Computed values

When GaIn5N5As (Cm) (ε_biax = -2% in the (001) plane) is calculated with DFT-PBEsol, the D(E) averaged from about 0.4 eV below to about 0.4 eV above EF is 0.078 states/eV per atom, the strain energy is 8.202 meV atom⁻¹ and the average in-plane stress (tensile positive) is -3.973 GPa.

We ran HSE06+D3(BJ) on C4N5S3 (P-1) (at 2 GPa) and found that its D(E) averaged from about 0.4 eV below to about 0.4 eV above EF is 0.129 states/eV per atom.

We ran DFT-PBEsol on Ga2AuAgTe8 (P-1) and found that its D(E) averaged from about 0.4 eV below to about 0.4 eV above EF is 0.509 states/eV per atom.

When Ni3CuIr4 (Pmm2) is calculated with BLYP, the D(E) averaged from about 0.4 eV below to about 0.4 eV above EF is 1.299 states/eV per atom.

We ran TM on Zn2Ag2Sr3P4 (P-3m1) and found that its D(E) averaged from about 0.4 eV below to about 0.4 eV above EF is 0.102 states/eV per atom.

We ran MS0 on Sn3Cu8 (C2/m) and found that its D(E) averaged from about 0.4 eV below to about 0.4 eV above EF is 0.291 states/eV per atom.

When VNb2ZrN4 (P2/m) (spins antiparallel between neighbouring (100) planes) is calculated with DFT-r2SCAN, the D(E) averaged from about 0.4 eV below to about 0.4 eV above EF is 0.450 states/eV per atom, the largest local magnetic moment (spin contribution) is 1.934 Bohr magnetons and the energy difference E − EFM (reference initialized as FM) is 15.97 meV per V atom.

When TaNb2MoS8 (Pmm2) (+1% uniaxial strain along [100], other dimensions held) is calculated with rev-vdW-DF2, the D(E) averaged from about 0.4 eV below to about 0.4 eV above EF is 0.597 states/eV per atom, the strain energy is 0.993 meV atom⁻¹ and the uniaxial stress σ (positive in tension) is 1.829 GPa.

When MnTa2Se4 (C2/m) (up-up-down magnetic order) is calculated with LDA (VWN), the D(E) averaged from about 0.4 eV below to about 0.4 eV above EF is 0.470 states/eV per atom, the near-EF spin polarization is -2.28 %, the largest local magnetic moment (spin contribution) is 3.816 Bohr magnetons and the energy relative to the ferromagnetically initialized state is -48.65 meV per Mn atom.

We ran rev-vdW-DF2 on Mo2WTaS8 (Cm) (ε_biax = -3.6% in the (100) plane) and found that its D(E) averaged from about 0.4 eV below to about 0.4 eV above EF is 0.323 states/eV per atom, its strain energy is 43.14 meV atom⁻¹ and its average in-plane stress (tensile positive) is -11.02 GPa.

We ran vdW-DF3-opt2 on In3Sr7O2 (Cmmm) ([100] axis strained uniaxially by +2%) and found that its D(E) averaged from about 0.4 eV below to about 0.4 eV above EF is 0.494 states/eV per atom.

When ordered Sn1.5Si1.5C4 (R3m) is calculated with DFT-PBEsol, the D(E) averaged from about 0.4 eV below to about 0.4 eV above EF is 0.055 states/eV per atom.

When Zr3Si (Pm-3m) is calculated with DFT (LDA), the D(E) averaged from about 0.4 eV below to about 0.4 eV above EF is 1.144 states/eV per atom.

When ferberite (WFeO4) ((001) plane strained biaxially by +2.25%, remaining dimensions unchanged) is calculated with DFT-PBEsol, the D(E) averaged from about 0.4 eV below to about 0.4 eV above EF is 0.476 states/eV per atom, the near-EF spin polarization is -99.87 %, the largest local magnetic moment (spin contribution) is 3.564 Bohr magnetons, the strain energy is 10.75 meV atom⁻¹ and the average in-plane stress (tensile positive) is 7.211 GPa. Experiment gives WFeO4 (P2/c) an ordered moment of 4.75 μB (for Fe, at 30 K, by neutron diffraction, on a powder).

We ran DFT-r2SCAN on Ir3NiSi2 (I-42d) and found that its D(E) averaged from about 0.4 eV below to about 0.4 eV above EF is 0.564 states/eV per atom and its relative energy E_rel (reference: P-4m2 ordering) is -3.205 meV atom⁻¹.

We ran DFT-PBEsol on LiBa2PtO6 (P4/mmm) (P4/mmm order with 67% unlike pairs) and found that its D(E) averaged from about 0.4 eV below to about 0.4 eV above EF is 0.932 states/eV per atom and its relative energy E_rel (reference: Fm-3m ordering) is 151.0 meV atom⁻¹.